rMS-RPBEl gives TiRu2Al5 (Pmmm, No. 47) a V/N of 14.5 Å³ per atom. HSE06+D3 predicts that SbAlBr6 (C2/m, No. 12) has a V/N of 37.2 Å³ per atom. MACE-MPA-0 (machine-learned potential) gives CrTaN2 (Cm) a V/N of 9.8 Å³ per atom. r2SCAN predicts that Y2Pt4ZnGa3 (P-4m2) has a V/N of 18.2 Å³ per atom. PET-OMat-S (machine-learned potential) gives Ga3TiSn2N2 (P3m1, No. 156) a V/N of 20.9 Å³ per atom. PBEsol gives Mg2HfGa (P4/mmm, No. 123) a V/N of 18.8 Å³ per atom. HSE06 gives InSe (P41212) a V/N of 37.2 Å³ per atom. PBEsol predicts that RuCo6Ag3 (P3m1, No. 156) (uniaxial [1-100] strain of +3.6%) has a V/N of 12.9 Å³ per atom. PBEsol predicts that Fe3In4 (C2/m) (at 8 GPa) has a V/N of 16.6 Å³ per atom. When unstrained Cs2O (R-3m) is measured, the volume is 33.10 Å³/atom (diffraction). r2SCAN+D3(BJ) predicts that anti-CdCl2-type cesium monoxide (R-3m, No. 166) (ε_biax = -1.5% in the (0001) plane) has a V/N of 32.5 Å³ per atom. r2SCAN gives Ir3PtCu2Al10 (Amm2, No. 38) a V/N of 14.0 Å³ per atom. r2SCAN predicts that SrMoS4 (I41/amd, No. 141) (ε_biax = +1.5% in the (001) plane) has a V/N of 29.8 Å³ per atom. PBEsol predicts that LaScP2 (R-3m, No. 166) has a V/N of 22.2 Å³ per atom. PBEsol predicts that Ti6CrSb2 (Amm2) (at 3 GPa) has a V/N of 16.8 Å³ per atom. HSE06 predicts that YScNb2Si2 (Ima2, No. 46) has a V/N of 19.6 Å³ per atom. r2SCAN predicts that BiP (C2/m) (at 0.5 GPa) has a V/N of 29.4 Å³ per atom.